ordered AlP0.5Sb0.5 [#156] / DFT (PBEsol) / elastic Debye temperature θ_D: 357.4 K
FeNiP [#6], -2% biaxial strain in the (010) plane / DFT (PBEsol) / maximum spin magnetic moment on a single atom: 2.018 μ_B
Li2MgPb [Fm-3m] / DFT-LDA / density of states within about 0.2 eV of the Fermi energy: 0.228 states/eV per atom / average Fermi velocity: 8.646 10⁵ m/s
ordered AlP0.5As0.5 [#160] / PBE+D3 / elastic stiffness c13: 38.05 GPa / elastic stiffness c33: 155.0 GPa / elastic stiffness c44: 39.26 GPa / Poisson's ratio (Voigt–Reuss–Hill average): 0.257 / theoretical Vickers hardness (H_v, empirical model): 6.724 GPa / v_L (polycrystal): 6.699 km s⁻¹
WV3Se7Te [#156] / r²SCAN+rVV10 / net magnetization: 0.2 μB per atom
tantalum nitride [#187], on the lattice of WN / PET-MAD-S 1.6 (machine-learned potential) (remark: without LO-TO splitting) / highest-frequency Γ mode without LO–TO splitting: 559 cm^-1
ordered In0.75Ga0.25P0.75Sb0.25 [#25], +1.12% shear strain between [001] and [100] / WC / strain energy: 0.391 meV per atom / τ_shear: 0.428 GPa
ordered In0.5Ga0.5P [#156], -1.6% biaxial strain in the (0001) plane / GFN1-xTB (tight binding) / strain energy: 5.661 meV per atom / mean in-plane stress σ_∥ (positive = tensile): -2.401 GPa
rock-salt titanium carbide [#225] / DFT (PBE) / elastic stiffness c44: 167.2 GPa / Poisson's ratio (Voigt–Reuss–Hill average): 0.212 / v_L (polycrystal): 9.993 km s⁻¹ / v_t (polycrystal): 6.041 km s⁻¹ / elastic Debye temperature θ_D: 917.5 K; vs measured: C44 = 175 GPa (NaCl structure), Poisson's ratio = 0.186, longitudinal speed of sound = 10.09 km/s (ceramic, 96% dense, pulse-echo ultrasonic), transverse speed of sound = 6.1 km/s (ceramic, 96% dense, pulse-echo ultrasonic), Debye temperature = 940 K (from elastic constants, per gram-atom basis, average or preferred value)
ordered Ge0.625Si0.375 [#8] / DFT (PBEsol) / atomic volume: 22 Å3/atom
Cs2HgF4 [I4/mmm], -1.5% biaxial strain in the (001) plane / DFT-LDA / unit cell dimension a: 4.469 Å / c lattice constant: 14.21 Å / density ρ: 6.345 g/cm3 / ⟨d_NN⟩: 2.401 Å / min. Cs–1NN distance: 2.807 Å / maximum first-shell bond length around cesium: 3.166 Å; vs measured: unstrained Cs2HgF4 (I4/mmm): a = 4.625 Å (single crystal, single-crystal diffraction)
SnSiO4 [Cmmm], -1.6% uniaxial strain along [100] / DFT (PBEsol) / static k value: 14
ordered Ge0.3Si0.7 [#8] / Tersoff (force field) / bulk modulus B_0: 91 GPa
YSc2N3 [#12], C2/m order with 50% unlike pairs / r2SCAN meta-GGA / direction-averaged hole mass m_h (harmonic mean): 0.366 m0
TaGe2Sb [R3m] / PET-OMat-S (machine-learned potential) (remark: doubtful: it relaxed to a cell whose proportions differ from the given one's by over 8%; without LO-TO splitting) / highest-frequency Γ mode without LO–TO splitting: 212 cm^-1
sodium germanide [#227] / DFT (PBEsol) / average Fermi velocity: 6.300 10⁵ m/s
NbWMo6 [#47] / DFT (PBE) / unit cell dimension a: 3.178 Å / unit-cell edge length b: 6.363 Å / c lattice constant: 6.364 Å / density ρ: 11.00 g/cm3 / ⟨d_NN⟩: 2.746 Å / min. W–1NN distance: 2.757 Å
TaWCN [#25], +2% biaxial strain in the (001) plane, other dimensions held / optB88-vdW / density of states within about 0.2 eV of the Fermi energy: 0.069 states/eV per atom
Fe2ZrSi2 [#139], -1.2% biaxial strain in the (001) plane / MACE-MPA-0 (machine-learned potential) / atomic volume: 14 Å3/atom
YPb3 [#221] / RPBE / atomic volume: 30 Å3/atom; vs measured: volume = 27.89 Å³/atom (diffraction)
ordered Hg0.5Zn0.5Te [#160], +1% biaxial strain in the (11-20) plane / Stillinger-Weber (force field) / strain energy: 1.429 meV per atom / mean in-plane stress σ_∥ (positive = tensile): 0.735 GPa
Tl4HgVO5 [#63] / r2SCAN meta-GGA / maximum spin magnetic moment on a single atom: 0.760 μ_B
Pb2ZrTiO6 [P4/mmm] / r2SCAN meta-GGA / atomic volume: 13 Å3/atom
LaPd3B [#221], at 16 GPa / DFT (PBEsol) / calculated E_g: 0.0 eV
ordered Ga0.5Al0.5P0.75As0.25 [#38] / DFT (PBE) (remark: without LO-TO splitting) / highest-frequency Γ mode without LO–TO splitting: 422 cm^-1
Sc2GaN3 [#164], -0.75% biaxial strain in the (0001) plane / HSE06 hybrid DFT / calculated E_g: 1.9 eV
ordered Sc0.5Al0.5YN2 [#65] / PET-OMAD-S (machine-learned potential) / formation enthalpy: -1.6 eV atom⁻¹
Ag6AsPO8 [P23], at 16 GPa / DFT (PBEsol) (remark: doubtful) / density of states within about 0.4 eV of the Fermi energy: 0.076 states/eV per atom
BaFe2Se4 [#182] / DFT (PBE) / net magnetization: 0.0 μB per atom
La2BiAlO6 [#148] / DFT (PBE) / formation enthalpy: -2.7 eV atom⁻¹
HfPtSi2 [Pmn21], -3.6% biaxial strain in the (001) plane / DFT (PBE) / atomic volume: 15 Å3/atom
AlSb [F-43m] / GW (G₀W₀@PBE) / calculated E_g: 1.7 eV; vs measured: band gap = 1.6 eV (sphalerite, 298 K)